Calculated properties

Ga2AlP2Sb (space group Imm2) | HSE06 | calculated bandgap energy 1.46 eV
Al4ZrSc (space group F-43m) | PBEsol | dimensionless electron–phonon coupling λel-ph 0.112 | electronic mean free path at T = 300 K 14.41 nm
HfAlNaO4 (space group I-4), using the NaAlVO4 cell parameters | PBEsol+SOC | calculated Eg (direct) 4.561 eV
MgGeN2O8 (space group C2/m) | MVS | electron band mass 0.51 m_0
Zn3HgCdS3Te2 (space group Cm) | PBEsol | enthalpy of mixing ΔH_mix from the Cm end members Cd2Zn3S3Te2 and Hg2Zn3S3Te2 1.084 meV atom⁻¹
SrMgC2O6 (space group R-3), -1% biaxial strain in the (0001) plane | PBEsol | E(ε) − E(0) 1.327 meV atom⁻¹ | ⟨σ∥⟩ (tension positive) -1.861 GPa
CrB4 (space group Immm), +0.8% equibiaxial strain in (001) | r2SCAN+rVV10 | mean density of states in a window of roughly ±0.2 eV centred on EF 0.109 states/eV per atom | E(ε) − E(0) 1.920 meV atom⁻¹ | ⟨σ∥⟩ (tension positive) 5.150 GPa
Ge2BiSbSe5 (space group Cm), +1% uniaxial strain along [100], other dimensions held | r²SCAN | lowest optical-branch frequency at the BZ center (negative for an imaginary mode) -77.50 1/cm
SeOF2 (space group P1), pressure: 2 GPa | r2SCAN+D3(BJ) | lowest optical-branch frequency at the BZ center (negative for an imaginary mode) 123.2 1/cm
NbSi3C4 (space group R3m) | LDA (remark: doubtful: it includes the strain energy of another functional's geometry) | ΔHf -0.03 eV atom⁻¹
RuGa2 (space group Fddd), at 3 GPa | HSE06 | calculated Eg (direct) 1.556 eV
Hg4SeS2Te (space group Pm) | Stillinger-Weber (force field) | average volume per atom 27.8 Å³/atom
Rh7Ti (space group Fm-3m), +1% equibiaxial strain in (001) | HSE06 | average volume per atom 13.7 Å³/atom
AlGaBaSe4 (space group P4/nbm), -0.75% equibiaxial strain in (001) | HSE06 | lowest optical-branch frequency at the BZ center (negative for an imaginary mode) 35.23 1/cm
InTi (space group P4/mmm) | HSE06 | mean density of states in a window of roughly ±0.2 eV centred on EF 0.463 states/eV per atom | average electron speed at the Fermi level 6.779 10⁵ m/s
SrNi2Si2 (space group I4/mmm), -3.6% biaxial strain in the (001) plane | PBEsol | mean density of states in a window of roughly ±0.2 eV centred on EF 0.600 states/eV per atom | E(ε) − E(0) 23.34 meV atom⁻¹ | ⟨σ∥⟩ (tension positive) -6.106 GPa
V2Hf2CN2 (space group Imm2), using the Hf2Nb2CN2 cell parameters | r2SCAN+SOC | mean density of states in a window of roughly ±0.2 eV centred on EF 0.542 states/eV per atom
Ta2WCu (space group Fm-3m) | HSE06 | calculated bandgap energy 0.00 eV
Au2RbK2CsP2 (space group Pm), -1% equibiaxial strain in (001) | r²SCAN | E(ε) − E(0) 0.400 meV atom⁻¹ | ⟨σ∥⟩ (tension positive) -0.213 GPa
Li2NaTaS4 (space group P-42m), +4.5% biaxial strain in the (001) plane | HSE06 | calculated Eg (direct) 4.382 eV
Zn4CaO5 (space group C2/m) | rigid-ion Morse (force field) | lowest optical-branch frequency at the BZ center (negative for an imaginary mode) 124.0 1/cm
Mg3N2 (space group P63/mmc), +1% equibiaxial strain in (0001) | SCAN+rVV10 | average volume per atom 12.5 Å³/atom
SrBe2As2 (space group P-3m1) | SOGGA (remark: doubtful) | static dielectric constant κ 16.6
W3V (space group P4/mmm) | MACE-MPA-0 (machine-learned potential) | B0 340 GPa
Ta2Ca3O8 (space group R-3m) | MACE-MPA-0 (machine-learned potential) | ΔHf -3.12 eV atom⁻¹
Ir2Fe3Cr3N2 (space group Fmmm) | r2SCAN+rVV10 (remark: doubtful: the run may have ended in a false, metastable or unconverged electronic or spin state) | ΔHf -0.10 eV atom⁻¹
AuKSe2 (space group P4/mbm), -1% equibiaxial strain in (100) | PET-MAD-S 1.6 (machine-learned potential) (remark: without LO-TO splitting) | highest optical phonon frequency at Γ 226 1/cm [experimental value: unstrained AuKSe2 (P4/mbm): highest zone-centre phonon = 231 cm⁻¹ (far-infrared absorption)]
ScRbGeCl6 (space group P312) | BLYP (remark: doubtful) | mh* (harmonic average over directions) 6.580 m_0
Pd2PtZn (space group P4/mmm) | PBEsol | B0 204 GPa
Ga2InP3 (space group I-4m2), under biaxial strain of +2.4% in the (001) plane, other dimensions fixed | PBEsol (remark: without LO-TO splitting) | highest optical phonon frequency at Γ 336 1/cm
Ga2BaTe4 (space group Cccm) | LDA | average volume per atom 32.7 Å³/atom
Al2Ta3Zr (space group Fmm2), using the ZrTa3Ga2 cell parameters | r2SCAN+SOC | mean density of states in a window of roughly ±0.2 eV centred on EF 0.449 states/eV per atom